Computed values

Q: What does PET-OMat-S (machine-learned potential) give for Co4AlGa3 (Im-3m)?
A: The E_f is -0.35 eV atom⁻¹.

Task: estimate the PBE result for Ge5C3 (P-43m).
Answer: D_calc 5.575 g/cc, mean NN distance 2.107 Å, a-axis lattice constant 4.917 Å, mean C–neighbor distance (4 nearest neighbors) 2.080 Å and mean Ge–neighbor distance (4 nearest neighbors) 2.165 Å

Q: What does LDA give for a (001)-oriented surface of monoclinic hafnium dioxide (P2_1/c) (5.2 Å thick film)?
A: The IP is 7.48 eV.

Q: What does HSE06@PBE give for Cs2LiSbI4Br2 (Pm)?
A: The calculated VBM–CBM gap is 1.01 eV.

Q: What does PBEsol give for the (010) surface of InAl3N4 (Cm) (6.4 Å film)?
A: The electron affinity (EA) is 3.86 eV.

Q: What does PBEsol give for a (001)-oriented surface of zirconium titanate (ZrTiO4) (P2/c) (7.6 Å thick film)?
A: The calculated VBM–CBM gap is 2.44 eV.
As measured, bulk ZrTiO4 (alloy, Pbcn) has a band gap of 3.65 eV (diffuse reflectance at room temperature).

Task: estimate the PBEsol result for Hf6ZrTiC2N6 (Pm).
Answer: density of states within about 0.4 eV of the Fermi energy 0.300 states/eV per atom

Q: What does LDA give for a sheet of BN (P-6m2) (2 layers)?
A: The directionally averaged hole effective mass (harmonic mean) is 1.293 m₀.

Task: estimate the HSE06 result for a (100)-oriented surface of α-cristobalite silicon dioxide (10.0 Å thick film).
Answer: electron affinity (EA) 4.75 eV
In the lab, SiO2 (amorphous) shows an electron affinity of 0.9 eV (298 K).

Q: What does LDA give for a (0001)-oriented surface of GaAlO3 (R-3) (17.9 Å thick film) (remark: doubtful: it includes the strain energy of another functional's geometry)?
A: The E_surf is 1.24 J/m².

Q: What does PBE+D3(BJ) give for PdTa2S5Se (Cm)?
A: The average spacing between adjacent layers is 5.765 Å.

Task: estimate the PBEsol result for a (100)-oriented surface of tetragonal zirconium oxide (9.0 Å thick film).
Answer: electron affinity (EA) 2.13 eV
In experiments on ZrO2 (phase not stated), the electron affinity is 2.07 eV.

Q: What does PBE0@PBE give for the (110) surface of zinc-blende InP (F-43m) (12.6 Å film)?
A: The IP is 5.92 eV.
Experimentally, it has an ionisation energy of 5.69 eV (zincblende, (110) face, 300 K, photoemission).

Q: What does PBE give for the point defect Co_Ru in RuAl2 (Fddd) (1 out of 8)?
A: The a-axis lattice constant is 4.727 Å, the b lattice parameter is 8.032 Å, the c-axis length is 8.823 Å, the mean distance between the dopant and its 10 nearest neighbours is 2.639 Å and the atomic volume change ΔΩ/Ω_0 is -0.618 %.

Q: What does PBE give for a (100)-oriented surface of hafnium titanate (HfTiO4) (P-42_1m) (4.7 Å thick film)?
A: The electron affinity (EA) is 4.14 eV.

Task: estimate the PET-OMat-S (machine-learned potential) result for Mo3Co3Sn2Si2 (Pm).
Answer: Debye temperature from elastic constants 353.1 K

Q: What does PBE give for InGaAlN3 (Cm)?
A: The mean Ga–neighbor distance (4 nearest neighbors) is 2.014 Å.

Q: What does r2SCAN give for N substituting for B in Sc3BIn (R-3m) (1 in 7) (remark: doubtful)?
A: The density of states within about 0.4 eV of the Fermi energy is 0.593 states/eV per atom.

Q: What does r2SCAN give for Pt3Ge2 (Cmcm) (remark: doubtful: it includes the strain energy of another functional's geometry)?
A: The E_f is -0.44 eV atom⁻¹.

Q: What does AM05 give for the neutral point defect V_Zr in ZrMo2 Laves phase (supercell size: 24 atoms)?
A: The density of states within about 0.4 eV of the Fermi energy is 0.858 states/eV per atom.

Task: estimate the r2SCAN result for La2BC3 (Amm2).
Answer: E_f -0.25 eV atom⁻¹

Task: estimate the PET-OMat-S (machine-learned potential) result for AgGaNBr (R3m).
Answer: mean atomic volume 17.8 Å³/atom

Task: estimate the r2SCAN result for the neutral point defect O_i in aluminium niobate (AlNbO4) (I-4m2) (30-atom supercell, elemental reference states).
Answer: energy of formation 1.30 eV

Q: What does MS2 give for an atomically thin sheet of WMoS2Se2 (Cm) (1 layer thick)?
A: The calculated VBM–CBM gap is 1.61 eV.
Experiment gives WMoS2Se2 (alloy, P63/mmc) an optical gap of 1.74 eV (nanostructure, UV-Vis absorbance).